| Formula | Space group | System | Theory | Remark | Result | observed |
|---|---|---|---|---|---|---|
| YNiZn4 | P-6m2 | - | r²SCAN | - | G 54 GPa; elastic modulus 137 GPa | - |
| ScGa2CrSe6 | Pmn21 | - | r2SCAN+rVV10 | - | density 4.80 g/cm³; decomposition energy (negative if stable) 10 meV atom⁻¹; atomization energy per atom 4.07 eV per atom | - |
| barium iron ruthenium germanide Ba3Fe4Ru2Ge6 | I4/mmm | - | r²SCAN | - | volume 22 Å³/atom | - |
| Sr4Ti3VN8 | P4mm | - | revTPSS | - | largest atomic magnetic moment 0.48 Bohr magnetons; saturation magnetic polarisation Js 0.00 T; abs(P(EF)) 0.00 %; ferromagnetic stabilization energy relative to the lowest competing magnetic order -53 meV per magnetic atom | - |
| magnesium gallium chloride MgGaCl3 | R-3c | - | r²SCAN | - | formation enthalpy -1.6 eV per atom | - |
| lithium gallium bromide LiGaBr4 | P2_1/c | (11-1) slab | r2SCAN+rVV10 | - | specific surface energy 0.2 J m-2 | - |
| yttrium manganese indium oxide YMnInO5 | Pnma | - | r2SCAN+U | - | largest atomic magnetic moment 2.64 Bohr magnetons; saturation magnetic polarisation Js 0.37 T; ferromagnetic stabilization energy relative to the lowest competing magnetic order 1 meV per magnetic atom | - |
| FeGe2 | P4/mmm | - | PBEsol | the magnetic order is undecided | largest atomic magnetic moment 0.17 Bohr magnetons; saturation magnetic polarisation Js 0.04 T; abs(P(EF)) 35 %; ferromagnetic stabilization energy relative to the lowest competing magnetic order 2 meV per magnetic atom | FeGe2 (tetragonal Al2Cu type, I4/mcm): ordered moment 1.2 μB (for Fe) |
| Co4AgZn5 intermetallic | C222_1 | - | PBEsol | - | formation enthalpy 0.0 eV per atom | - |
| Fe4NaSb12 skutterudite | - | - | r²SCAN | - | largest atomic magnetic moment 1.64 Bohr magnetons; saturation magnetic polarisation Js 0.00 T; abs(P(EF)) 0.00 %; ferromagnetic stabilization energy relative to the lowest competing magnetic order -48 meV per magnetic atom | ordered moment 0.6 μB (filled skutterudite, powder, for Fe, 2 K, neutron diffraction) |
| Fe2PdPt intermetallic | P4/mmm | - | r²SCAN | - | volume 14 Å³/atom | - |
| Ta3Al3Bi4 intermetallic | I-43d | - | r2SCAN+rVV10 | - | density 9.95 g/cm³; decomposition energy (negative if stable) 958 meV atom⁻¹; atomization energy per atom 3.88 eV per atom; DOS at the Fermi level 0.74 per eV per atom | - |
| ferroelectric LiTaO3 | R3c | - | r²SCAN | - | G 93 GPa; elastic modulus 226 GPa | shear modulus 92.02 GPa (trigonal, 298 K, Hill average of measured adiabatic single-crystal elastic constants), Young's modulus 200 GPa (approximate value) |
| nickel gallium antimonide Ni3Ga2Sb4 | C2/m | - | r2SCAN+rVV10 | - | volume 19 Å³/atom | - |
| rubidium bismuth sulfide RbBi3S5 | Pnma | - | GW (G₀W₀@HSE06) | - | computed Eg 2.2 eV | - |
| platinum copper phosphide PtCu2P2 | Pc | - | r2SCAN+rVV10 | - | volume 14 Å³/atom | - |